First-principles data

We ran DFT (LDA) on RuIr4 (R-3m) and found that its computed energy band gap is 0.00 eV.
When Ru1 Ta2 W4 (R3̄m) is calculated with SOGGA, the DOS within ~0.2 eV of EF is 0.594 states/eV per atom.
When Ag2 F3 Rb1 (Immm) is calculated with DFT (LDA), the computed energy band gap is 0.00 eV.
When Ge2Sn4SiC (Amm2) is calculated with DFT (LDA), the volume is 23.7 A^3/atom.
We ran DFT-PBEsol on ordered ZnSn₀.₅Si₀.₅O₃ (R3) and found that its elastic stiffness c13 is 80.12 GPa, its elastic stiffness c33 is 225.9 GPa, its elastic stiffness c44 is 19.77 GPa, its VRH Poisson's ratio is 0.371, its longitudinal sound speed in the polycrystalline material is 6.065 km/s and its transverse wave speed cT in a polycrystalline solid is 2.744 km/s.
We ran SevenNet-l3i5 (machine-learned potential) on Al2 Ni1 Pt1 Ti2 (P6̄m2) and found that its volume is 14.9 A^3/atom.
When Ca3 Cd2 Sb4 (C2/m) is calculated with DFT (LDA) (remark: doubtful: it includes the strain energy of another functional's geometry), the E_f is -0.69 eV per atom.
We ran DFT-HSE06 on alpha-PbO2-type GeO₂ ((001) biaxial strain, ε = -1.5%) and found that its computed energy band gap is 4.25 eV. When unstrained GeO2 (rutile, P42/mnm) is measured, the band gap is 4.68 eV (10 K, optical absorption).
When Li5NBr2 (Immm) is calculated with r²SCAN+D4, the low-frequency dielectric constant is 7.5.
We ran HISS on B2 RhIn ((110) biaxial strain, ε = +1.6%) and found that its lowest optical-branch frequency at the BZ center (negative for an imaginary mode) is 156.2 cm^-1.
When VSnS2Se2 (P-3m1) is calculated with DFT (LDA), the magnetic moment is 0.17 μ_B/atom.
We ran DFT-PBEsol on Ra3SrS4 (Cmmm) (remark: doubtful) and found that its conduction-band effective mass is 0.45 m₀.